Relaxed structures from a DFT study of interstitial Ag in Sc2O3 (Ia-3)

They can include metastable forms and reference structures, such as a clean host or a free molecule. Learned potentials proposed many of the starting structures, and made any amorphous part.

A periodic cell (AgO48Sc32, charge +1), relaxed in r2SCAN:
81
Lattice="0 0 -9.8336 0 9.8336 0 9.8336 0 0" pbc="T T T"
Sc 2.481 7.72 -9.832
O 3.583 1.317 -8.961
O 6.316 3.638 -8.904
O 1.407 6.198 -8.904
O 8.428 8.529 -8.902
Ag 1.329 1.315 -8.524
O 8.844 1.411 -8.54
O 0.896 3.571 -8.528
O 3.628 4.001 -8.493
O 5.872 6.312 -8.549
O 4.021 8.419 -8.531
O 6.211 0.94 -8.446
O 8.549 5.848 -8.449
O 1.319 8.83 -8.429
Sc 4.926 2.458 -7.749
Sc 0.011 7.36 -7.715
Sc 7.732 0.011 -7.374
Sc 2.105 4.917 -7.386
Sc 7.015 4.929 -7.386
Sc 2.966 9.687 -7.271
Sc 4.966 7.34 -7.009
Sc 9.702 2.574 -6.892
O 1.329 0.878 -6.272
O 8.503 4.052 -6.261
O 3.639 5.839 -6.322
O 6.226 8.896 -6.312
O 4.009 1.353 -6.225
O 5.848 3.523 -6.216
O 0.949 6.305 -6.208
O 8.904 8.45 -6.213
O 6.327 6.204 -5.854
O 8.432 1.316 -5.835
O 1.359 3.616 -5.845
O 3.598 8.49 -5.793
Sc 4.967 0.001 -4.9
Sc 2.468 2.093 -4.929
Sc 7.35 2.837 -4.89
Sc 0.011 4.944 -4.888
Sc 4.922 4.913 -4.931
Sc 2.468 7.005 -4.916
Sc 7.394 7.73 -4.922
Sc 0.014 9.828 -4.913
O 6.323 1.298 -3.983
O 3.531 3.628 -4.008
O 8.452 6.212 -3.979
O 1.407 8.538 -3.995
O 0.949 1.397 -3.644
O 8.907 3.531 -3.63
O 4 6.316 -3.641
O 5.875 8.443 -3.631
O 3.647 0.94 -3.537
O 6.214 3.989 -3.528
O 1.307 5.859 -3.531
O 8.557 8.894 -3.518
Sc 4.936 2.46 -2.839
Sc 0.009 7.367 -2.835
Sc 2.14 -0.001 -2.485
Sc 7.739 4.92 -2.46
Sc 2.848 4.954 -2.505
Sc 7.018 9.831 -2.477
Sc 0.022 2.471 -2.123
Sc 4.931 7.384 -2.114
O 8.538 0.944 -1.428
O 4.06 3.584 -1.352
O 1.326 4.008 -1.423
O 6.223 5.864 -1.404
O 3.642 8.895 -1.391
O 5.857 1.398 -1.307
O 8.904 6.324 -1.299
O 0.951 8.419 -1.315
O 1.42 1.305 -1.009
O 8.461 3.631 -0.951
O 6.337 8.546 -0.952
O 3.541 6.214 -0.948
Sc 9.679 9.673 -0.177
Sc 2.583 2.953 -0.15
Sc 4.944 0.004 -0.017
Sc 7.368 2.13 -0.01
Sc 0.005 4.932 -0.008
Sc 4.953 4.956 -0.012
Sc 7.378 7.008 -0.015

A periodic cell (AgO48Sc32, charge +3, atomic moments summing to 1.8 μB), relaxed in r2SCAN:
81
Lattice="0 0 -9.8336 0 9.8336 0 9.8336 0 0" pbc="T T T"
O 3.436 1.284 -8.907
O 6.303 3.628 -8.905
O 1.389 6.201 -8.887
O 8.391 8.5 -8.891
Ag 1.241 1.244 -8.597
O 0.933 3.436 -8.554
O 5.858 6.302 -8.55
O 6.2 0.951 -8.451
O 8.913 1.363 -8.549
O 3.621 3.99 -8.497
O 3.995 8.413 -8.534
O 1.283 8.92 -8.488
O 8.547 5.825 -8.445
Sc 4.915 2.479 -7.723
Sc 9.8 7.329 -7.705
Sc 2.117 4.915 -7.36
Sc 6.997 4.921 -7.383
Sc 7.7 9.809 -7.351
Sc 2.978 9.678 -7.253
Sc 4.953 7.324 -7.014
Sc 9.677 2.587 -6.861
O 1.285 0.929 -6.406
O 8.48 4.049 -6.252
O 3.62 5.827 -6.325
O 6.21 8.883 -6.315
O 3.99 1.34 -6.22
O 5.825 3.514 -6.221
O 0.933 6.301 -6.213
O 8.892 8.442 -6.211
O 6.308 6.195 -5.856
O 8.415 1.307 -5.843
O 1.342 3.621 -5.849
O 3.586 8.479 -5.793
Sc 2.479 2.116 -4.926
Sc 7.323 2.826 -4.887
Sc 4.914 4.913 -4.925
Sc 9.823 4.946 -4.888
Sc 2.456 6.996 -4.919
Sc 7.368 7.71 -4.918
Sc 4.952 9.822 -4.892
Sc 9.801 9.81 -4.903
O 6.301 1.29 -3.982
O 3.513 3.618 -4.015
O 8.431 6.205 -3.975
O 1.394 8.546 -4.016
O 0.952 1.387 -3.639
O 8.886 3.523 -3.631
O 3.983 6.306 -3.646
O 5.865 8.431 -3.632
O 3.626 0.933 -3.539
O 6.194 3.98 -3.531
O 1.29 5.855 -3.538
O 8.549 8.899 -3.523
Sc 9.829 7.343 -2.855
Sc 4.918 2.455 -2.843
Sc 7.709 4.917 -2.472
Sc 2.827 4.951 -2.516
Sc 2.137 9.797 -2.513
Sc 6.986 9.83 -2.494
Sc 9.811 2.485 -2.139
Sc 4.92 7.368 -2.13
O 8.5 0.949 -1.446
O 4.049 3.585 -1.359
O 1.307 3.993 -1.424
O 6.207 5.863 -1.409
O 3.63 8.893 -1.396
O 5.823 1.393 -1.294
O 8.899 6.313 -1.293
O 0.95 8.389 -1.342
O 3.525 6.208 -0.955
O 1.357 1.285 -0.921
O 8.445 3.628 -0.947
O 6.317 8.546 -0.942
Sc 9.578 9.569 -0.269
Sc 2.59 2.977 -0.16
Sc 7.329 2.135 -0.041
Sc 9.812 4.936 -0.038
Sc 4.947 4.951 -0.017
Sc 7.345 6.985 -0.012
Sc 2.49 7.699 -0.03
Sc 4.938 9.8 -0.03

A periodic cell (AgO48Sc32, charge -1), relaxed in r2SCAN with forces of up to 0.11 eV/Å left:
81
Lattice="0 0 -9.8336 0 9.8336 0 9.8336 0 0" pbc="T T T"
Sc 0.124 0.122 -9.717
O 3.825 1.439 -9.319
O 6.287 3.63 -8.922
O 1.392 6.22 -8.929
O 8.47 8.583 -8.891
O 3.563 4.054 -8.554
O 5.842 6.318 -8.566
O 8.797 1.434 -8.514
O 8.491 5.906 -8.454
O 4.007 8.401 -8.545
O 6.221 0.908 -8.444
O 0.568 3.8 -8.435
O 1.32 8.79 -8.398
Ag 1.875 1.846 -7.985
Sc 4.884 2.42 -7.822
Sc 9.805 7.367 -7.723
Sc 2.024 4.891 -7.417
Sc 6.979 4.927 -7.411
Sc 7.714 9.816 -7.376
Sc 2.838 9.548 -7.248
Sc 9.58 2.566 -6.99
Sc 4.936 7.312 -7.01
O 4.044 1.275 -6.281
O 3.592 5.807 -6.332
O 6.207 8.854 -6.325
O 5.805 3.505 -6.249
O 8.431 4.081 -6.246
O 0.917 6.287 -6.208
O 8.868 8.414 -6.186
O 1.41 0.55 -6.027
O 6.288 6.18 -5.857
O 8.398 1.291 -5.83
O 1.285 3.562 -5.795
O 3.605 8.419 -5.744
Sc 2.423 2.022 -4.952
Sc 4.871 4.869 -4.969
Sc 7.314 2.829 -4.91
Sc 9.807 4.914 -4.893
Sc 2.429 6.975 -4.905
Sc 7.373 7.696 -4.913
Sc 4.952 9.809 -4.923
Sc 9.795 9.811 -4.855
O 6.319 1.274 -3.997
O 3.505 3.591 -4.037
O 8.429 6.2 -3.965
O 1.388 8.492 -3.926
O 3.984 6.285 -3.656
O 3.631 0.919 -3.552
O 0.91 1.395 -3.618
O 8.857 3.512 -3.635
O 6.182 3.98 -3.554
O 5.876 8.429 -3.636
O 1.273 5.841 -3.523
O 8.535 8.849 -3.483
Sc 4.929 2.43 -2.858
Sc -0.001 7.39 -2.776
Sc 2.832 4.934 -2.528
Sc 7.696 4.923 -2.469
Sc 2.116 9.812 -2.466
Sc 7.062 9.831 -2.447
Sc 9.816 2.463 -2.125
Sc 4.924 7.374 -2.142
O 1.286 4.016 -1.451
O 8.586 0.947 -1.367
O 5.915 1.39 -1.351
O 4.081 3.604 -1.416
O 6.202 5.874 -1.413
O 3.65 8.87 -1.42
O 8.85 6.352 -1.305
O 0.947 8.475 -1.252
O 1.434 1.331 -1.042
O 8.415 3.651 -0.971
O 3.512 6.208 -0.982
O 6.353 8.535 -0.988
Sc 2.564 2.868 -0.267
Sc 7.37 2.113 -0.03
Sc 4.915 4.948 -0.033
Sc 9.811 4.979 -0.041
Sc 7.389 7.062 -0.01
Sc 2.463 7.714 -0.021
Sc 4.979 9.803 -0.028

A periodic cell (AgO48Sc32, atomic moments summing to 0.9 μB), relaxed in r2SCAN with forces of up to 0.12 eV/Å left:
81
Lattice="0 0 -9.8336 0 9.8336 0 9.8336 0 0" pbc="T T T"
Sc 0.076 0.075 -9.764
O 3.691 1.342 -9.135
O 6.294 3.625 -8.915
O 1.386 6.213 -8.925
O 8.465 8.566 -8.898
O 5.855 6.309 -8.56
O 6.214 0.913 -8.451
O 8.823 1.422 -8.509
O 0.725 3.683 -8.512
O 3.577 3.998 -8.527
O 8.516 5.873 -8.455
O 4.014 8.379 -8.55
O 1.327 8.82 -8.415
Ag 1.865 1.853 -7.983
Sc 4.915 2.427 -7.791
Sc 9.816 7.37 -7.733
Sc 2.053 4.917 -7.411
Sc 6.988 4.926 -7.404
Sc 7.711 9.81 -7.38
Sc 2.887 9.563 -7.287
Sc 4.948 7.312 -7.01
Sc 9.578 2.539 -6.946
O 3.991 1.307 -6.266
O 8.451 4.063 -6.257
O 3.606 5.817 -6.333
O 6.201 8.866 -6.32
O 1.329 0.717 -6.153
O 5.815 3.505 -6.236
O 0.924 6.294 -6.215
O 8.874 8.421 -6.198
O 6.3 6.183 -5.854
O 8.377 1.287 -5.824
O 1.313 3.576 -5.848
O 3.587 8.446 -5.77
Sc 4.884 4.883 -4.955
Sc 2.429 2.051 -4.924
Sc 7.313 2.829 -4.895
Sc 9.817 4.924 -4.896
Sc 2.436 6.986 -4.911
Sc 7.374 7.708 -4.914
Sc 4.947 9.818 -4.913
Sc 9.805 9.81 -4.883
O 6.309 1.28 -3.984
O 3.505 3.604 -4.027
O 8.435 6.204 -3.974
O 1.386 8.516 -3.965
O 3.985 6.297 -3.656
O 0.914 1.387 -3.626
O 8.869 3.517 -3.64
O 5.866 8.436 -3.633
O 3.625 0.925 -3.546
O 6.184 3.982 -3.542
O 1.279 5.854 -3.531
O 8.534 8.868 -3.5
Sc 4.925 2.436 -2.851
Sc 9.828 7.39 -2.792
Sc 2.831 4.945 -2.528
Sc 7.708 4.922 -2.467
Sc 2.108 9.818 -2.467
Sc 7.047 9.827 -2.447
Sc 9.812 2.458 -2.128
Sc 4.924 7.374 -2.131
O 1.286 4.016 -1.465
O 8.567 0.942 -1.373
O 4.064 3.587 -1.392
O 6.206 5.865 -1.406
O 3.641 8.875 -1.415
O 5.875 1.387 -1.324
O 8.868 6.336 -1.306
O 0.941 8.466 -1.272
O 1.423 1.331 -1.016
O 8.422 3.639 -0.966
O 3.518 6.201 -0.971
O 6.338 8.534 -0.971
Sc 2.542 2.899 -0.265
Sc 7.371 2.106 -0.022
Sc 4.925 4.945 -0.023
Sc 9.811 4.954 -0.034
Sc 7.39 7.047 -0.014
Sc 2.459 7.711 -0.027
Sc 4.955 9.808 -0.027

A periodic cell (AgO48Sc32, charge +2, atomic moments summing to 0.9 μB), relaxed in r2SCAN:
81
Lattice="0 0 -9.8336 0 9.8336 0 9.8336 0 0" pbc="T T T"
Sc 2.491 7.715 -9.832
O 3.441 1.294 -8.9
O 6.322 3.634 -8.903
O 1.409 6.195 -8.896
O 8.405 8.515 -8.893
Ag 1.28 1.282 -8.632
O 8.964 1.368 -8.55
O 0.92 3.541 -8.528
O 3.64 3.997 -8.492
O 5.87 6.31 -8.545
O 4.016 8.434 -8.521
O 6.223 0.961 -8.446
O 8.551 5.842 -8.446
O 1.297 8.841 -8.445
Sc 4.926 2.482 -7.723
Sc 0.005 7.347 -7.706
Sc 2.121 4.925 -7.374
Sc 7.021 4.928 -7.381
Sc 7.729 9.822 -7.348
Sc 2.943 9.687 -7.242
Sc 4.968 7.34 -7.008
Sc 9.74 2.581 -6.863
O 1.316 0.92 -6.314
O 8.51 4.045 -6.258
O 3.643 5.841 -6.321
O 6.232 8.896 -6.31
O 4.012 1.346 -6.221
O 5.845 3.522 -6.219
O 0.953 6.309 -6.208
O 8.907 8.45 -6.208
O 6.331 6.204 -5.852
O 8.432 1.316 -5.848
O 1.374 3.631 -5.836
O 3.602 8.492 -5.787
Sc 4.97 0.002 -4.896
Sc 2.484 2.106 -4.922
Sc 7.354 2.834 -4.89
Sc 4.929 4.921 -4.924
Sc 0.01 4.95 -4.888
Sc 2.473 7.006 -4.916
Sc 7.393 7.724 -4.914
Sc 0.007 9.828 -4.909
O 6.326 1.299 -3.976
O 3.537 3.63 -4.006
O 8.453 6.213 -3.975
O 1.409 8.546 -4.007
O 0.958 1.398 -3.646
O 8.908 3.531 -3.631
O 4.002 6.319 -3.64
O 5.88 8.443 -3.626
O 3.652 0.942 -3.537
O 6.217 3.99 -3.53
O 1.309 5.863 -3.536
O 8.562 8.902 -3.513
Sc 4.937 2.466 -2.839
Sc 0.014 7.358 -2.847
Sc 7.01 0.002 -2.484
Sc 7.736 4.924 -2.465
Sc 2.848 4.964 -2.511
Sc 2.151 9.825 -2.5
Sc 0.013 2.478 -2.131
Sc 4.931 7.382 -2.117
O 8.529 0.945 -1.427
O 4.061 3.592 -1.352
O 1.319 4.019 -1.425
O 6.223 5.87 -1.406
O 3.647 8.904 -1.383
O 5.848 1.407 -1.287
O 8.906 6.33 -1.294
O 0.97 8.402 -1.33
O 1.425 1.317 -1.016
O 8.461 3.63 -0.947
O 3.544 6.216 -0.946
O 6.325 8.556 -0.934
Sc 2.58 2.998 -0.162
Sc 9.628 9.585 -0.23
Sc 7.361 2.136 -0.03
Sc 9.832 4.942 -0.013
Sc 4.962 4.958 -0.012
Sc 7.365 6.995 -0.008
Sc 4.944 9.814 -0.018

A periodic cell (AgO48Sc32, charge +3, atomic moments summing to 1.8 μB), relaxed in r2SCAN with forces of up to 0.20 eV/Å left:
81
Lattice="0 0 -9.8336 0 9.8336 0 9.8336 0 0" pbc="T T T"
O 3.492 1.287 -8.913
O 6.345 3.641 -8.856
O 1.397 6.206 -8.911
O 8.473 8.523 -8.937
O 8.859 1.405 -8.562
O 0.959 3.518 -8.556
O 5.853 6.35 -8.561
O 3.977 8.446 -8.556
O 3.61 4.014 -8.478
O 1.289 8.909 -8.461
O 6.205 0.992 -8.415
O 8.55 5.876 -8.443
Sc 4.702 2.474 -7.753
Sc 0.045 7.363 -7.746
Ag 7.38 2.466 -7.386
Sc 2.118 4.954 -7.387
Sc 7.016 5.143 -7.375
Sc 7.747 9.617 -7.399
Sc 2.809 9.804 -7.384
Sc 0.225 2.447 -7.022
Sc 4.882 7.396 -7.025
O 8.559 3.929 -6.351
O 1.317 0.908 -6.292
O 3.639 5.848 -6.309
O 6.209 8.883 -6.329
O 3.968 1.404 -6.216
O 5.911 3.502 -6.208
O 0.95 6.312 -6.214
O 8.906 8.405 -6.209
O 8.416 1.286 -5.919
O 1.435 3.635 -5.859
O 3.529 8.551 -5.859
O 6.287 6.231 -5.834
Sc 4.924 0.004 -4.928
Sc 2.48 2.099 -4.887
Sc 0.045 4.946 -4.901
Sc 4.895 4.947 -4.886
Sc 2.468 7.03 -4.926
Sc 7.378 7.725 -4.894
Sc 0.031 9.798 -4.902
Sc 7.392 2.825 -4.71
O 6.324 1.292 -3.97
O 3.531 3.632 -3.982
O 8.456 6.203 -4
O 1.392 8.545 -3.991
O 0.932 1.384 -3.643
O 8.932 3.554 -3.618
O 3.986 6.306 -3.636
O 5.853 8.445 -3.639
O 3.634 0.934 -3.533
O 6.206 3.985 -3.499
O 1.296 5.852 -3.542
O 8.551 8.892 -3.535
Sc 4.888 2.458 -2.814
Sc 0.006 7.374 -2.818
Sc 2.116 0.001 -2.471
Sc 2.813 4.921 -2.464
Sc 7.74 4.958 -2.454
Sc 7.02 9.797 -2.484
Sc 0.036 2.464 -2.124
Sc 4.921 7.382 -2.12
O 8.555 0.936 -1.441
O 1.293 3.99 -1.403
O 6.21 5.864 -1.401
O 3.632 8.902 -1.393
O 5.831 1.369 -1.319
O 3.997 3.537 -1.295
O 8.907 6.311 -1.298
O 0.943 8.448 -1.302
O 1.397 1.292 -0.956
O 8.439 3.629 -0.966
O 3.535 6.212 -0.946
O 6.305 8.552 -0.939
Sc 7.37 2.095 -0.226
Sc 2.447 2.825 -0.052
Sc 0.006 4.92 -0.01
Sc 4.894 4.959 -0.036
Sc 7.382 7.032 -0.044
Sc 2.46 7.726 -0.011
Sc 0.033 9.808 -0.05
Sc 4.882 9.81 -0.036

A periodic cell (AgO48Sc32, charge +2, atomic moments summing to 0.9 μB), relaxed in r2SCAN:
81
Lattice="0 0 -9.8336 0 9.8336 0 9.8336 0 0" pbc="T T T"
O 8.461 8.481 -8.962
O 3.464 1.237 -8.941
O 6.317 3.572 -8.898
O 1.388 6.162 -8.931
O 8.848 1.363 -8.58
O 0.943 3.484 -8.563
O 5.851 6.298 -8.569
O 3.949 8.388 -8.584
O 6.153 0.824 -8.543
O 3.605 3.951 -8.489
O 8.542 5.832 -8.465
O 1.273 8.863 -8.481
Sc 4.729 2.394 -7.801
Sc 0.031 7.323 -7.762
Sc 7.714 9.605 -7.451
Ag 7.377 2.426 -7.411
Sc 2.118 4.914 -7.403
Sc 7.028 5.073 -7.363
Sc 2.792 9.763 -7.41
Sc 4.878 7.355 -7.051
Sc 0.183 2.45 -7.009
O 1.305 0.891 -6.324
O 3.965 1.357 -6.251
O 8.59 4.02 -6.267
O 3.635 5.816 -6.333
O 6.201 8.846 -6.347
O 5.893 3.478 -6.238
O 0.96 6.289 -6.228
O 8.891 8.379 -6.243
O 8.426 1.274 -5.919
O 1.446 3.607 -5.871
O 6.282 6.196 -5.852
O 3.521 8.513 -5.879
Sc 4.921 9.804 -4.958
Sc 2.473 2.061 -4.918
Sc 0.03 4.915 -4.918
Sc 4.894 4.897 -4.92
Sc 2.464 6.997 -4.934
Sc 7.373 7.691 -4.922
Sc 0.01 9.776 -4.938
Sc 7.41 2.824 -4.758
O 6.319 1.267 -4.012
O 3.524 3.592 -4.005
O 8.445 6.18 -3.998
O 1.379 8.519 -4.019
O 0.924 1.356 -3.667
O 3.989 6.259 -3.659
O 5.843 8.408 -3.669
O 3.628 0.897 -3.564
O 8.931 3.52 -3.609
O 8.542 8.866 -3.568
O 6.204 3.957 -3.524
O 1.304 5.846 -3.529
Sc 4.89 2.422 -2.849
Sc 9.831 7.342 -2.835
Sc 2.807 4.881 -2.482
Sc 7.737 4.912 -2.461
Sc 2.104 9.796 -2.498
Sc 7.005 9.763 -2.52
Sc 0.018 2.422 -2.131
Sc 4.911 7.333 -2.146
O 8.537 0.886 -1.458
O 5.811 1.32 -1.37
O 1.282 3.947 -1.417
O 6.202 5.811 -1.412
O 3.606 8.83 -1.447
O 3.987 3.487 -1.312
O 8.901 6.268 -1.311
O 0.921 8.417 -1.322
O 1.386 1.251 -0.976
O 8.426 3.577 -0.969
O 3.528 6.158 -0.961
O 6.297 8.496 -0.982
Sc 7.331 2.017 -0.221
Sc 2.437 2.783 -0.062
Sc 7.37 6.985 -0.058
Sc 0.016 9.78 -0.06
Sc 4.878 9.762 -0.06
Sc 4.898 4.899 -0.042
Sc 9.822 4.871 -0.022
Sc 2.446 7.679 -0.045

A periodic cell (AgO48Sc32, atomic moments summing to 0.7 μB), relaxed in r2SCAN with forces of up to 0.16 eV/Å left:
81
Lattice="0 0 -9.8336 0 9.8336 0 9.8336 0 0" pbc="T T T"
Sc 2.403 2.929 -9.775
Sc 7.393 7.032 -9.821
Sc 5.354 9.474 -9.465
O 8.526 8.56 -8.954
O 6.337 3.645 -8.917
O 1.414 6.226 -8.933
O 3.447 1.372 -8.744
O 8.96 1.399 -8.565
O 5.864 6.278 -8.57
O 0.916 3.59 -8.541
O 3.637 4.036 -8.468
O 8.568 5.882 -8.459
O 3.93 8.386 -8.549
O 1.325 8.905 -8.483
O 6.279 1.054 -8.379
Sc 0.042 7.398 -7.766
Sc 4.913 2.498 -7.725
Sc 2.801 0.005 -7.369
Sc 7.05 4.926 -7.411
Sc 2.127 4.964 -7.386
Sc 7.764 9.804 -7.42
Sc 0.025 2.471 -7.042
Sc 4.986 7.406 -7.048
O 1.306 0.954 -6.322
O 8.577 3.996 -6.342
O 3.658 5.875 -6.341
O 6.235 8.935 -6.288
O 4.006 1.415 -6.182
O 5.885 3.553 -6.233
O 0.968 6.33 -6.235
O 8.916 8.445 -6.247
O 8.468 1.305 -5.892
O 1.427 3.646 -5.876
O 6.35 6.232 -5.896
O 3.561 8.553 -5.859
Sc 9.824 0.017 -4.971
Sc 7.427 2.833 -4.973
Sc 4.95 4.954 -4.979
Sc 2.496 7.024 -4.954
Sc 4.937 0.015 -4.928
Sc 2.49 2.126 -4.936
Sc 0.033 4.932 -4.947
Sc 7.398 7.749 -4.94
O 1.368 8.523 -4.071
O 6.342 1.325 -4.042
O 3.584 3.648 -4.027
O 8.465 6.217 -4.013
O 0.942 1.384 -3.668
O 8.937 3.538 -3.66
O 4.01 6.304 -3.671
O 5.894 8.463 -3.657
O 6.27 4.046 -3.596
O 1.317 5.861 -3.552
O 8.569 8.917 -3.565
O 3.635 0.959 -3.538
Sc 5.039 2.56 -2.93
Sc 9.827 7.369 -2.854
Sc 2.026 9.752 -2.59
Sc 7.078 0.053 -2.501
Sc 2.839 4.922 -2.489
Sc 7.771 4.938 -2.481
Sc 4.962 7.349 -2.181
Sc 0.043 2.477 -2.138
O 3.578 8.713 -1.57
O 8.626 0.962 -1.429
O 6.057 1.51 -1.36
O 1.315 4.019 -1.397
O 6.246 5.84 -1.412
O 4.01 3.524 -1.337
O 8.921 6.327 -1.32
O 0.924 8.454 -1.345
Ag 3.864 1.054 -1.097
O 6.412 8.523 -1.053
O 1.44 1.327 -0.971
O 8.49 3.656 -0.968
O 3.552 6.166 -0.97
Sc 2.475 7.716 -0.073
Sc 0.048 0.027 -0.031
Sc 7.45 2.165 -0.012
Sc 4.953 4.918 -0.035
Sc 0.009 4.969 -0.03

A periodic cell (AgO48Sc32, charge -1), relaxed in r2SCAN with forces of up to 0.20 eV/Å left:
81
Lattice="0 0 -9.8336 0 9.8336 0 9.8336 0 0" pbc="T T T"
Sc 4.904 0.006 -9.808
Sc 7.382 7.023 -9.803
O 3.526 1.31 -8.927
O 6.22 3.588 -8.928
O 1.399 6.315 -8.853
O 8.488 8.575 -8.92
O 1.415 9.183 -8.712
O 8.868 1.427 -8.574
O 0.941 3.551 -8.573
O 8.374 5.668 -8.572
O 5.798 6.295 -8.537
O 3.98 8.436 -8.497
O 6.186 0.94 -8.44
O 3.602 3.985 -8.447
Sc 4.853 2.407 -7.738
Sc 0.246 7.803 -7.741
Sc 7.703 0.028 -7.37
Sc 6.867 4.835 -7.405
Sc 2.113 4.908 -7.406
Sc 2.764 9.712 -7.239
Sc 9.801 2.464 -7.046
Sc 4.941 7.389 -6.987
Ag 9.443 5.745 -6.625
O 1.316 1.105 -6.356
O 8.386 3.816 -6.353
O 3.529 5.894 -6.305
O 1.453 8.386 -6.309
O 8.765 8.459 -6.256
O 6.237 8.895 -6.312
O 3.985 1.334 -6.198
O 5.735 3.499 -6.198
O 8.473 1.242 -5.859
O 1.411 3.669 -5.815
O 6.285 6.173 -5.847
O 3.783 8.505 -5.689
Sc 0.175 9.683 -5.078
Sc 2.42 7.169 -4.974
Sc 5.004 0.011 -4.898
Sc 2.486 2.113 -4.923
Sc 7.335 2.76 -4.937
Sc 4.862 4.934 -4.904
Sc 7.419 7.677 -4.919
Sc 0.183 4.692 -4.513
O 3.495 3.646 -3.953
O 6.34 1.287 -3.929
O 8.453 6.12 -3.894
O 1.45 8.562 -3.807
O 0.968 1.409 -3.668
O 8.779 3.408 -3.577
O 4.012 6.322 -3.61
O 5.923 8.425 -3.608
O 8.589 8.865 -3.565
O 3.661 0.961 -3.514
O 6.164 3.986 -3.53
O 1.352 5.928 -3.504
Sc 4.919 2.459 -2.789
Sc 9.824 7.402 -2.782
Sc 2.13 0.048 -2.451
Sc 7.058 9.809 -2.469
Sc 7.667 4.9 -2.425
Sc 2.851 4.955 -2.443
Sc 9.826 2.433 -2.114
Sc 4.934 7.394 -2.115
O 1.266 4.013 -1.461
O 8.525 0.969 -1.434
O 6.191 5.861 -1.372
O 3.648 8.914 -1.396
O 5.849 1.385 -1.284
O 3.968 3.537 -1.285
O 8.882 6.332 -1.27
O 0.915 8.456 -1.286
O 1.375 1.338 -0.982
O 8.442 3.631 -0.925
O 3.524 6.228 -0.933
O 6.321 8.552 -0.921
Sc 9.805 0.055 -0.084
Sc 7.35 2.124 -0.008
Sc 2.448 2.801 -0.008
Sc 4.886 4.934 0
Sc 9.822 4.957 -0.014
Sc 2.475 7.786 -0.038

A periodic cell (AgO48Sc32, charge +3, atomic moments summing to 1.8 μB), relaxed in r2SCAN with forces of up to 0.18 eV/Å left:
81
Lattice="0 0 -9.8336 0 9.8336 0 9.8336 0 0" pbc="T T T"
Sc 4.888 0.063 -9.813
Sc 7.377 2.135 -9.806
Sc 0.024 4.911 -9.804
Sc 4.875 4.911 -9.816
Sc 2.441 7.757 -9.802
Sc 7.361 7.03 -9.627
O 3.528 1.313 -8.906
O 6.297 3.655 -8.913
O 1.389 6.224 -8.897
O 8.428 8.564 -8.887
O 8.899 1.412 -8.553
O 3.991 8.471 -8.56
O 0.933 3.553 -8.549
O 3.624 4.002 -8.454
O 5.824 6.304 -8.533
O 1.285 8.922 -8.451
O 6.205 0.967 -8.448
O 8.548 5.872 -8.413
Sc 4.915 2.484 -7.731
Sc 0.033 7.399 -7.729
Sc 2.805 0.02 -7.39
Sc 7.736 0.058 -7.397
Sc 2.109 4.938 -7.379
Sc 7.012 4.9 -7.368
Sc 0 2.475 -7.035
Sc 4.886 7.393 -7.042
O 6.2 8.919 -6.355
O 1.29 0.955 -6.313
O 8.543 3.991 -6.316
O 3.63 5.872 -6.316
O 3.98 1.406 -6.219
O 5.846 3.546 -6.211
O 0.924 6.32 -6.209
O 8.926 8.486 -6.236
O 8.45 1.304 -5.851
O 1.387 3.646 -5.861
O 6.317 6.225 -5.879
O 3.526 8.566 -5.872
Sc 7.387 7.759 -5.144
Sc 0.039 0.044 -4.954
Sc 4.89 0.047 -4.965
Sc 7.371 2.821 -4.959
Sc 0.026 4.896 -4.953
Sc 2.472 7.035 -4.964
Sc 2.463 2.13 -4.927
Sc 4.916 4.939 -4.922
O 6.282 1.33 -4.011
O 3.524 3.65 -3.994
O 1.429 8.571 -3.991
O 8.415 6.215 -3.938
O 0.943 1.413 -3.639
O 8.899 3.506 -3.642
O 1.308 5.843 -3.56
O 3.96 6.337 -3.638
O 5.905 8.433 -3.648
O 3.632 0.947 -3.543
O 6.204 3.977 -3.525
O 8.555 8.864 -3.505
Sc 4.875 2.492 -2.825
Sc 0.219 7.384 -2.832
Sc 2.112 0.055 -2.463
Sc 7.01 0.236 -2.481
Sc 7.738 4.716 -2.454
Sc 2.804 4.906 -2.47
Ag 7.373 7.391 -2.464
Sc 0.037 2.464 -2.105
Sc 4.697 7.407 -2.104
O 8.541 0.977 -1.408
O 1.283 4.01 -1.392
O 6.194 5.924 -1.43
O 3.605 8.948 -1.374
O 5.848 1.449 -1.288
O 3.97 3.546 -1.295
O 8.839 6.354 -1.29
O 0.952 8.454 -1.297
O 6.335 8.57 -1.006
O 1.388 1.308 -0.938
O 8.467 3.625 -0.914
O 3.485 6.222 -0.941
Sc 9.83 0.02 -0.008
Sc 2.451 2.828 -0.006
